Q: What does DFT-PBEsol give for YbLaH₂O₄ [Pm] (under biaxial strain of -0.8% in the (100) plane) (remark: 4f levels left out)?
A: The calculated smallest direct gap is 3.900 eV.

Q: What does DFT-PBEsol give for Zn₈Ta₃Hf [P3m1] (with the lattice vectors of HfZr₃Zn₈)?
A: The near-Fermi-level density of states (DOS, window half-width ≈ 0.4 eV) is 0.786 states/eV per atom.

Task: estimate the DFT-PBEsol result for Pb4Zn3S7 [R3m].
Answer: formation energy from the elements -0.48 eV per atom

Q: What does Stillinger-Weber (force field) give for Zn₃Hg₄Te₇ [R3m] (R3m ordering, 29% unlike pairs)?
A: The atomic volume is 31.3 Å3/atom.

Q: What does DFT (LDA) give for CdLi₄N₂ [C2/m]?
A: The calculated smallest direct gap is 1.425 eV.

Q: What does DFT-r2SCAN give for Pt₂RhRu₃ [P3m1]?
A: The formation energy from the elements is 0.00 eV per atom.

Task: estimate the HSE06+BSE result for NaSeO₄ [P-1].
Answer: binding energy of the first direct exciton 2.802 eV and excitation energy of the lowest-lying bright excitonic state 3.872 eV

Task: estimate the DFT-HSE06 result for Pd₂NpSi₂ [I4/mmm] (under biaxial strain of +1.2% in the (110) plane) (remark: not the ground state; doubtful: the result may have an error that comes from the set-up or the analysis).
Answer: largest atomic spin magnetic moment 3.789 μ_B

Task: estimate the DFT-PBEsol result for WRuO₅ [C2/c].
Answer: near-Fermi-level density of states (DOS, window half-width ≈ 0.4 eV) 0.603 states/eV per atom, spin polarization ratio near the Fermi energy -5.47 % and largest atomic spin magnetic moment 0.181 μ_B

Q: What does vdW-DF-cx give for OsCdBr₆ [R-3]?
A: The formation energy from the elements is -0.58 eV per atom.

Task: estimate the PET-OMat-S (machine-learned potential) result for scheelite-type yttrium orthovanadate [I4₁/a] (under biaxial strain of -2.4% in the (100) plane).
Answer: strain energy per atom 9.041 meV atom⁻¹ and average in-plane stress (tensile positive) -4.908 GPa

Q: What does PBE0@PBE give for a two-dimensional crystal of ordered W₀.₅Mo₀.₅O₃ (biaxially strained in plane by +2%) (remark: doubtful)?
A: The IP is 10.41 eV.

Q: What does MACE-MPA-0 (machine-learned potential) give for BiGa₂O₅ [C2/c] (remark: without LO-TO splitting)?
A: The maximum zone-center phonon frequency (no LO-TO splitting) is 592 cm^-1.

Q: What does MVS give for BiZr₂Y₂Sb [Cmcm]?
A: The near-Fermi-level density of states (DOS, window half-width ≈ 0.4 eV) is 0.877 states/eV per atom.

Task: estimate the v2-sregTM result for RuSnPb [Ima2].
Answer: calculated band gap 0.00 eV

Q: What does DFT-PBEsol give for LaO2 [Fm-3m]?
A: The atomic volume is 15.3 Å3/atom.

Q: What does DFT-r2SCAN give for GaInCa₂N₂ [P4mm]?
A: The formation energy from the elements is -0.79 eV per atom.

Q: What does MACE-MPA-0 (machine-learned potential) give for MnAgCuAl [F-43m] (+2% biaxial strain in the (001) plane)?
A: The atomic volume is 15.0 Å3/atom.

Task: estimate the DFT-PBEsol result for C₂H₄O₂SSe [Pc].
Answer: conduction-band effective mass 1.14 m₀

Task: estimate the r²SCAN+D3(BJ)-ATM result for double perovskite TaLa₂LiO₆.
Answer: conduction-band effective mass 2.16 m₀

Task: estimate the HSE06+D3(BJ) result for ordered Zr₀.₅Ti₀.₅Se₃ [P-1].
Answer: formation energy from the elements -1.11 eV per atom

Q: What does r²SCAN+rVV10 give for lead(II,IV) oxide [Pbam]?
A: The atomic volume is 16.5 Å3/atom.
Experimentally, Pb3O4 (P42/mbc) has a volume of 18.20 Å³/atom (293 K, diffraction).

Q: What does DFT-r2SCAN give for ZnBaSi [P6₃/mmc] (under biaxial strain of +1.2% in the (10-10) plane)?
A: The near-Fermi-level density of states (DOS, window half-width ≈ 0.2 eV) is 0.245 states/eV per atom, the strain energy per atom is 2.326 meV atom⁻¹ and the average in-plane stress (tensile positive) is 1.198 GPa.

Task: estimate the RPA@r²SCAN result for InCuPdTi [F-43m].
Answer: formation energy from the elements -0.43 eV per atom

Q: What does PBEsol+SOC give for CoZr₂As₂ [P6₃/mmc]?
A: The near-Fermi-level density of states (DOS, window half-width ≈ 0.2 eV) is 0.551 states/eV per atom, the largest atomic spin magnetic moment is 0.482 μ_B and the maximum absolute site-resolved orbital moment m_orb is 0.012 μ_B.

Task: estimate the DFT-PBEsol result for GeSSe [I2₁2₁2₁].
Answer: conduction-band effective mass 0.50 m₀

Task: estimate the MS1 result for LiGdS₂ [R-3m] (with the lattice vectors of GdInS₂).
Answer: largest atomic spin magnetic moment 6.841 μ_B

Q: What does DFT-HSE06 give for ReRb₂CsO₄ [P-42₁m]?
A: The calculated band gap is 3.33 eV.

Task: estimate the DFT (LDA) result for gold monosulfide [P6₃/mmc].
Answer: atomic volume 18.1 Å3/atom

Task: estimate the PET-OMAD-S (machine-learned potential) result for CdPb₆S₇ [I4/mmm] (under biaxial strain of -0.5% in the (001) plane).
Answer: atomic volume 24.8 Å3/atom

Q: What does rSCAN give for HgCu₂SiS₂TeSe [P1] (under biaxial strain of -4.5% in the (001) plane)?
A: The calculated smallest direct gap is 0.844 eV.

Q: What does PET-OMat-S (machine-learned potential) give for cesium hexafluoromanganate(IV) [P-3m1] (under biaxial strain of -1% in the (0001) plane)?
A: The strain energy per atom is 0.587 meV atom⁻¹ and the average in-plane stress (tensile positive) is -0.486 GPa.